Simulation summary

Q: What does HSE06 hybrid DFT give for KFeSe3 (space group R-3m)?
A: The largest spin moment on one atom is 2.209 μB.

Q: What does MACE-MPA-0 (machine-learned potential) give for MgAlInPbO6 (space group R3, rhombohedral)?
A: The formation energy is -2.04 eV/atom.

Q: What does DFT (PBEsol) give for Li3CuCl4 (space group R3m, rhombohedral)?
A: The lattice constant a is 3.817 Å, the lattice constant c is 37.27 Å, the density is 2.395 g/cm³ and the mean distance to the nearest neighbour is 2.328 Å.

Task: estimate the DFT-LDA result for SbSe2 (space group C2/m) (started as C2) (remark: doubtful: it includes the strain energy of another functional's geometry).
Answer: formation energy -0.19 eV/atom

Q: What does r2SCAN meta-GGA give for LaCuV2O7Cl (space group P4/mmm, tetragonal)?
A: The volume is 12.9 Å³/atom.

Task: estimate the DFT (PBEsol) result for Sr3SnS (space group Pm-3m, cubic).
Answer: longitudinal speed of sound in a polycrystal 4.132 km/s, transverse speed of sound in a polycrystal 2.478 km/s and elastic Debye temperature 249.7 K

Task: estimate the HSEsol result for Fe13Ge3 (space group Pm-3m) (+0.75% uniaxial strain along [110]).
Answer: net magnetic moment 2.29 μB/atom

Q: What does DFT (PBEsol) give for InAl4N2As3 (space group I-4m2)?
A: The bulk modulus is 95 GPa.

Task: estimate the DFT-LDA result for AgGa2S3Br (space group Cm, monoclinic) (remark: doubtful).
Answer: hole mass (harmonic mean over directions) 1.045 m_e

Q: What does GFN1-xTB (tight binding) give for Nb8Mo (space group I4/mmm)?
A: The volume is 18.7 Å³/atom.

Q: What does HSE06 hybrid DFT give for stannite Ag2ZnSnS4?
A: The computed smallest direct gap is 1.381 eV and the median energy of the optical transitions is 6.414 eV.

In experiments on CaTeO3 (P-1), the volume is 16.45 Å³/atom (275 K, diffraction).
Q: What does DFT (PBEsol) give for CaTeO3 (space group P2_1/c, monoclinic)?
A: The volume is 15.0 Å³/atom.

Q: What does LAK give for ZrNbCN (space group Pmma, orthorhombic) (under biaxial strain of +1% in the (001) plane)?
A: The reflectance at 589 nm is 39.37 %, the refractive index at 589 nm is 2.295, the extinction coefficient at 589 nm is 2.070, the refractive index at 193 nm is 2.178 and the extinction coefficient at 193 nm is 2.289.

Q: What does r2SCAN meta-GGA give for PuRu (space group Pm-3m, cubic) (remark: doubtful; without LO-TO splitting)?
A: The highest zone-center phonon frequency is 129 cm-1.

Q: What does HSE12 give for C8H18N2Te4 (space group C2/m) (+1.5% biaxial strain in the (100) plane, other dimensions held)?
A: The computed smallest direct gap is 2.034 eV and the hole mass (harmonic mean over directions) is 0.993 m_e.

Q: What does PBEsol+DMFT give for Mg5CoS6 (space group C2/m, monoclinic)?
A: The computed band gap is 2.85 eV.